DFT results

Compound  Space group  Case  Theory  Remark  Result  experiment
PdNiY2As2  Pmc21  uniaxial [010] strain of +1.6%  r²SCAN  -  near-Fermi-level density of states (DOS, window half-width ≈ 0.4 eV) 0.350 states/eV per atom; elastic strain energy 1.746 meV atom⁻¹; uniaxial tensile stress (negative in compression) 1.964 GPa  -
Ag3FeF7  Cmmm  shear strain of +5.4% between the [100] and [001] directions  AM05  -  near-Fermi-level density of states (DOS, window half-width ≈ 0.4 eV) 0.553 states/eV per atom; DOS spin polarization near E_F 31.92 %; max. atomic spin moment m_s 3.996 Bohr magnetons  -
In9Ir2Sr  P6/mmm  -1.2% biaxial strain parallel to (11-20)  GGA-PBEsol  -  near-Fermi-level density of states (DOS, window half-width ≈ 0.4 eV) 0.311 states/eV per atom; elastic strain energy 2.243 meV atom⁻¹; average in-plane stress (tensile positive) -1.187 GPa  -
MgMnRu2  R-3m  +3% biaxial strain in the (0001) plane, other dimensions held  BEEF-vdW  -  near-Fermi-level density of states (DOS, window half-width ≈ 0.4 eV) 1.132 states/eV per atom; max. atomic spin moment m_s 2.654 Bohr magnetons  -
Al8SiCN4S2  Amm2  uniaxial [100] strain of -1.5%  BLYP  -  near-Fermi-level density of states (DOS, window half-width ≈ 0.4 eV) 0.124 states/eV per atom  -
Ni2LaC4  I41/amd  -  GGA-PBEsol  -  near-Fermi-level density of states (DOS, window half-width ≈ 0.4 eV) 0.374 states/eV per atom  -
HfPd6Ge4  P-6m2  cell parameters taken from Ni6HfGe4  HSE06  -  near-Fermi-level density of states (DOS, window half-width ≈ 0.4 eV) 0.267 states/eV per atom  -
MnH2 (manganese(II) hydride)  I4/mmm  at 10 gigapascals  rVV10  not the ground state  near-Fermi-level density of states (DOS, window half-width ≈ 0.4 eV) 0.888 states/eV per atom; max. atomic spin moment m_s 0.000 Bohr magnetons  -
Zn6NiMn  I4/mmm  at 3 gigapascals  MGGAC  -  near-Fermi-level density of states (DOS, window half-width ≈ 0.4 eV) 0.322 states/eV per atom; max. atomic spin moment m_s 3.431 Bohr magnetons  -
SnFe2Cu6S8  P-4m2  -1.5% biaxial strain parallel to (001)  r²SCAN  not the ground state  near-Fermi-level density of states (DOS, window half-width ≈ 0.4 eV) 0.420 states/eV per atom; DOS spin polarization near E_F 20.46 %; max. atomic spin moment m_s 3.270 Bohr magnetons; elastic strain energy 2.850 meV atom⁻¹; average in-plane stress (tensile positive) -1.571 GPa  -
HfZr3Mo2Si4  Amm2  -  HSE06  -  near-Fermi-level density of states (DOS, window half-width ≈ 0.4 eV) 0.273 states/eV per atom  -
Co  Fm-3m  spins up-up-down-down  TM  -  near-Fermi-level density of states (DOS, window half-width ≈ 0.4 eV) 2.324 states/eV per atom; max. atomic spin moment m_s 0.000 Bohr magnetons; total energy relative to the calculation initialised with parallel magnetic moments 252.5 meV per Co atom  Co (cubic close-packed (fcc), nanocrystalline, Fm-3m): ordered moment 1.8 μB (film, 21.6 nm, for Co, 300 K, SQUID magnetometry)